Calculated properties

Formula, Symmetry, Case, Theory, Remark, Result, experiment
ordered YSc1.5Al0.5N3, "Pm, no. 6", -, HSE03, -, calculated widest gap near the Fermi level 0.905 eV; calculated gap between filled and empty levels 0.905 eV, -
PdKCsH4, "I-4m2, no. 119", "neutral Pd vacancy, 56 atoms per supercell", HSE, -, calculated widest gap near the Fermi level 2.853 eV; calculated gap between filled and empty levels 2.853 eV, -
Ga3BN3P, "P3m1, no. 156", "neutral H at an interstitial site, 32 atoms per supercell", HSE, -, calculated widest gap near the Fermi level 0.624 eV; calculated gap between filled and empty levels 0.000 eV, -
In2Tl3I5, "C2/m, no. 12", "Cd replacing In, 1-in-6 replacement", HSE, -, calculated widest gap near the Fermi level 0.949 eV; calculated gap between filled and empty levels 0.849 eV; net spin moment of the cell 1 μB; largest spin moment on one atom 0.326 μB, -
Mg2Cd2S3Se, Cm, "neutral Mg vacancy (next to 4 S), 32-atom cell", r²SCAN, -, calculated widest gap near the Fermi level 1.927 eV; calculated gap between filled and empty levels 0.000 eV, -
BaGe3Se4, "Pm, no. 6", -, RS-DDH, -, calculated widest gap near the Fermi level 0.981 eV; calculated gap between filled and empty levels 0.981 eV, -
ScYN2, "R3m, no. 160", -, HSE, -, calculated widest gap near the Fermi level 0.902 eV; calculated gap between filled and empty levels 0.902 eV, -
ZnCd3Mg2S6, "P3m1, no. 156", -, N12, -, calculated widest gap near the Fermi level 1.903 eV; calculated gap between filled and empty levels 1.903 eV, -
Al4CdAs4Se, "R3m, no. 160", -, vdW-DF-cx, -, calculated widest gap near the Fermi level 1.492 eV; calculated gap between filled and empty levels 1.492 eV, -
Ag4TeO4S, P213, -, HSE, -, calculated widest gap near the Fermi level 1.626 eV; calculated gap between filled and empty levels 1.626 eV, -
ordered In0.375Ga0.625P, "Fmm2, no. 42", -, DFT-LDA, -, calculated widest gap near the Fermi level 1.005 eV; calculated gap between filled and empty levels 1.005 eV, -
Ti2HfGeO8, "Immm, no. 71", "P replacing O (next to 1 Hf and 2 Ti), 1-in-32 replacement", GGA-PBEsol, doubtful, calculated widest gap near the Fermi level 0.625 eV, -
scandium orthovanadate, "C2/c, no. 15", "Ir replacing vanadium, 1-in-4 replacement", DD-r2SCANH, -, calculated widest gap near the Fermi level 1.897 eV; calculated gap between filled and empty levels 1.897 eV; net spin moment of the cell 2 μB; largest spin moment on one atom 1.174 μB, "undoped ScVO4 (I41/amd): optical gap 3.49 eV (77 K, lowest band of the luminescence excitation spectrum)"
germanous oxide, -, "Al replacing Ge in a sheet, 6.25% Al-doped", HSE, -, calculated widest gap near the Fermi level 1.842 eV; calculated gap between filled and empty levels 1.842 eV; net spin moment of the cell 1 μB; largest spin moment on one atom 0.095 μB, -
RbCsTe, "F-43m, no. 216", "neutral Te vacancy, 24 atoms per supercell", r²SCAN, -, calculated widest gap near the Fermi level 1.640 eV; calculated gap between filled and empty levels 0.542 eV, -
ordered MgSiP0.5As1.5, "C2, no. 5", "Se replacing P, 1-in-4 replacement", GGA-PBEsol, -, calculated widest gap near the Fermi level 1.032 eV; calculated gap between filled and empty levels 0.000 eV, -